[r²SCAN] Cr2IrN [P-3m1, No. 164]: V/N = 11 Å³ per atom
[r²SCAN+U] K2CoI3Br [P21]: V/N = 46 Å³ per atom
[GGA-PBE] NaGd2F7 [C2/m, No. 12]: V/N = 14 Å³ per atom
[GGA-PBE] layered perovskite potassium tetrafluoronickelate: V/N = 16 Å³ per atom; vs experimental value: volume 15.06 Å³/atom (diffraction)